crystal & symmetry & case & functional & remark & result & experiment \\
\hline
monoclinic indium orthoniobate & - & - & PET-OMat-S+D3(BJ) (machine-learned potential) & - & average κ$_{L}$ at 300 K 8.980 W/m-K; orientation-averaged phonon thermal conductivity at 300 K for isotopically pure material 8.987 W/m-K & - \\
tetragonal ZnFeCo$_{2}$ & P4/mmm, #123 & - & DFT-HSE06 & doubtful: it relaxed to a cell whose proportions differ from the given one's by over 8% & net magnetic moment μ 1.80 Bohr magnetons per atom & - \\
hexagonal CuGdO$_{2}$ & P6$_{3}$/mmc, #194 & 4.5 GPa & BLYP+U & - & net magnetic moment μ 1.75 Bohr magnetons per atom & - \\
L10 MnPd & P4/mmm & +0.5% biaxial strain in the (001) plane & DFT-PBEsol & - & DOS near E$_{F}$ (about ±0.4 eV) 0.526 states/eV per atom; maximum zone-centre phonon frequency ω$_{max}$ of the modelled cell 223.4 cm⁻¹; max. atomic spin moment m$_{s}$ 3.726 Bohr magnetons; elastic strain energy 0.329 meV per atom; mean in-plane stress σ$_{∥}$ (positive = tensile) 0.794 GPa & unstrained MnPd (CuAuI type, P4/mmm): ordered moment 4.4 μB (for Mn, 298 K, neutron diffraction) \\
hexagonal PdLaSi & P6$_{3}$/mmc, #194 & - & PBEsol+DMFT & - & calculated band gap E$_{g}$ 0.00 eV & - \\
monoclinic SrP$_{4}$ & P2$_{1}$/c, #14 & - & HLE16 & - & calculated band gap E$_{g}$ 1.19 eV & - \\
monoclinic NbTa$_{2}$CN$_{2}$ & Pm, #6 & - & DFT-r2SCAN & - & a-axis lattice constant 5.203 Å; unit-cell parameter b 2.927 Å; c-axis lattice parameter 5.279 Å; density 11.73 g/cm^3; avg. NN distance r$_{NN}$ 2.089 Å; average distance d$_{avg}$ from Nb to the 6 nearest atoms 2.196 Å & - \\
hexagonal RuScGe & P$\bar{6}$2m, #189 & - & DFT-PBEsol & - & cell volume per atom 15.8 Å3/atom & - \\
cubic BiPbCu & F$\bar{4}$3m, #216 & 3 GPa & DFT-PBEsol & - & calculated band gap E$_{g}$ 0.00 eV & - \\
K2BiF6 & P-3m1 & - & DFT-PBEsol & - & stiffness matrix element C44 10.33 GPa; maximum zone-centre phonon frequency ω$_{max}$ of the modelled cell 469.4 cm⁻¹; Poisson's ratio (Voigt–Reuss–Hill average) 0.308; polycrystalline longitudinal sound velocity 2.981 km s⁻¹; v$_{t}$ (polycrystal) 1.569 km s⁻¹; θ$_{D}$ from elastic constants 204.7 K & - \\
orthorhombic CdPt$_{2}$Sc & Fmmm, #69 & - & optB86b-vdW & - & DOS near E$_{F}$ (about ±0.4 eV) 0.370 states/eV per atom & - \\
seifertite (silicon(IV) oxide) & - & - & r2SCAN+D3(BJ)-ATM & - & cell volume per atom 7.6 Å3/atom & SiO2 (P3221): volume 12.58 Å³/atom (298 K, diffraction) \\
HfZrMn4 & F-43m & - & DFT-HSE06 & doubtful; without LO-TO splitting & maximum zone-center phonon frequency (no LO-TO splitting) 326 cm⁻¹ & - \\
orthorhombic ordered In$_{0.5}$Al$_{0.5}$P$_{0.5}$As$_{0.5}$ & Pmm2, #25 & (001)-plane biaxial strain: +2% & DFT-r2SCAN & - & a-axis lattice constant 4.152 Å; unit-cell parameter b 4.180 Å; c-axis lattice parameter 5.668 Å; density 4.181 g/cm^3; avg. NN distance r$_{NN}$ 2.472 Å; minimum first-shell coordination distance d$_{min}$ of P 2.421 Å & - \\
tetragonal Al$_{2}$MgGeN$_{4}$ & I$\bar{4}$2m, #121 & - & N12 & - & cell volume per atom 10.7 Å3/atom & - \\
LaCoAl5 & P4/mmm & - & DFT-PBEsol & - & formation enthalpy -0.39 eV atom⁻¹ & - \\
tetragonal Be$_{2}$Cd$_{3}$SeTe$_{4}$ & I$\bar{4}$m2, #119 & - & DFT-r2SCAN & - & min. optical phonon freq. at Γ (imag. as negative) 25.05 cm⁻¹ & - \\
tetragonal CuIr$_{2}$Ta & I4/mmm, #139 & (001)-plane biaxial strain: +0.8% & DFT-PBEsol & without LO-TO splitting & maximum zone-center phonon frequency (no LO-TO splitting) 205 cm⁻¹ & - \\
C54 Al$_{2}$Ru & - & (100)-plane biaxial strain: -1% & DFT-r2SCAN & without LO-TO splitting & maximum zone-center phonon frequency (no LO-TO splitting) 486 cm⁻¹ & - \\
orthorhombic LiSe & Immm, #71 & - & r2SCAN+D3(BJ) & - & DOS near E$_{F}$ (about ±0.2 eV) 0.267 states/eV per atom; average electron speed at the Fermi level 8.457 10⁵ m/s & - \\
VAg3 & Pm-3m & - & DFT-HSE06 & - & calculated band gap E$_{g}$ 0.00 eV & - \\
tetragonal Al$_{3}$AgBa & I4mm, #107 & - & DFT-HSE06 & - & DOS near E$_{F}$ (about ±0.2 eV) 0.372 states/eV per atom & - \\
tetragonal Ag$_{2}$PdSc$_{3}$ & P4/mmm, #123 & - & DFT-HSE06 & - & DOS near E$_{F}$ (about ±0.2 eV) 0.605 states/eV per atom & - \\
rhombohedral CuBaGe$_{2}$ & R$\bar{3}$m, #166 & - & AM05 & - & formation enthalpy -0.37 eV atom⁻¹ & - \\
tetragonal PtMoTiHf & I4/mmm, #139 & - & DFT-HSE06 & - & calculated band gap E$_{g}$ 0.00 eV & - \\
tetragonal ordered GaAs$_{0.25}$P$_{0.25}$Sb$_{0.5}$ & I$\bar{4}$, #82 & +1.5% [100] uniaxial strain & PET-OMAD-S (machine-learned potential) & - & min. optical phonon freq. at Γ (imag. as negative) 66.06 cm⁻¹ & - \\
trigonal PNO & P3$_{2}$, #145 & - & DFT-HSE06 & - & calculated band gap E$_{g}$ 7.21 eV & - \\
orthorhombic ordered Hg$_{0.75}$Cd$_{0.25}$S$_{0.5}$Se$_{0.5}$ & Cmm2, #35 & - & PET-OMAD-S (machine-learned potential) & - & formation enthalpy -0.29 eV atom⁻¹ & - \\
monoclinic BiSb$_{3}$O$_{2}$Se$_{4}$ & Cm, #8 & - & r2SCAN+D3(BJ)-ATM & doubtful: it includes the strain energy of another functional's geometry & formation enthalpy -0.57 eV atom⁻¹ & - \\
tetragonal CdSb$_{2}$ & I4$_{1}$22, #98 & (110)-plane biaxial strain: -0.75% & DFT-PBEsol & without LO-TO splitting & maximum zone-center phonon frequency (no LO-TO splitting) 172 cm⁻¹ & - \\
orthorhombic AlWO$_{4}$ & Cmmm, #65 & - & DFT-r2SCAN & - & DOS near E$_{F}$ (about ±0.2 eV) 0.155 states/eV per atom; energy relative to the C2/m phase 47.84 meV per atom & - \\
monoclinic Li$_{3}$H$_{3}$P$_{2}$ & Pm, #6 & - & DFT-PBEsol & doubtful & effective mass of electrons 0.58 m_0 & - \\